| crystal | symmetry | system | theory | remark | result | measured |
|---|---|---|---|---|---|---|
| AsP3 | R3 | - | DFT (PBEsol) | - | volume 19.3 Å³ per atom | - |
| Mg2GeS4 | I-42m | - | DFT (PBEsol) | - | energy of formation -0.96 eV per atom | - |
| ZrTa3C4 | Pm-3m | - | HISS+SOC | - | theoretical band gap 0.00 eV | - |
| RhAsSe | P2_13 | - | DFT (r2SCAN) | - | static permittivity 22.5 | - |
| CaMgTl2I6 | Pm | - | rVV10 | - | hole mass (harmonic mean over directions) 0.636 m_e; shear modulus (Hill average) 6.40 GPa; Young's modulus (Hill average) 17.20 GPa; highest zone-centre vibration of the computed cell 204.7 cm⁻¹; energy of mixing from CaTlI3 and MgTlI3 in the P21/m structure 4.676 meV/atom; Poisson's ratio (Hill average) 0.344 | - |
| Sr2TeI2 | R-3m | - | hybrid DFT (HSE06) | - | theoretical band gap 3.59 eV | - |
| TaTiN2 | Cmc2_1 | same cell size and shape as TaWN2 | hybrid DFT (HSE06) | - | density of states within about 0.2 eV of the Fermi level 0.490 states/eV per atom | - |
| VNbN2 | Pmm2 | - | PET-MAD-S 1.6 (machine-learned potential) | - | shear modulus (Hill average) 224.0 GPa; Young's modulus (Hill average) 527.5 GPa; Poisson's ratio (Hill average) 0.177; longitudinal speed of sound in a polycrystal 8.847 km/s; transverse speed of sound in a polycrystal 5.540 km/s; elastic Debye temperature 849.6 K | - |
| NaBaAs | F-43m | - | vdW-DF-C09 | - | lowest optical phonon at the zone centre (negative if imaginary) 139.3 cm⁻¹ | - |
| Bi4SeTe5 | R-3m | - | GFN1-xTB (tight binding) | - | volume 29.4 Å³ per atom | - |
| WZ AlAs | - | +2.4% strain applied along the [0001] axis | DFT (r2SCAN) | without LO-TO splitting | top optical phonon 354 cm⁻¹ | unstrained AlAs (zinc blende, F-43m): highest zone-centre phonon 363 cm⁻¹ (Raman) |
| GeS2 | Pnnm | - | hybrid DFT (HSE06) | - | theoretical band gap 0.71 eV | GeS2 (amorphous): optical gap 3.07 eV (298 K, Tauc gap) |
| MgAg2SiSe4 | I-42m | - | HISS+SOC | - | theoretical smallest direct gap 2.245 eV | - |
| KNa2AuSe2 | Pnnm | - | SevenNet-l3i5 (machine-learned potential) | - | bulk modulus 18 GPa | - |
| Ni2AuAg3 | P4/mmm | - | EAM (force field) | - | volume 15.3 Å³ per atom | - |
| SrClBr | R-3m | -1% biaxial strain in the (11-20) plane | PET-MAD-S 1.6 (machine-learned potential) | - | energy relative to the unstrained cell 0.993 meV/atom; mean in-plane stress, positive in tension -0.511 GPa | - |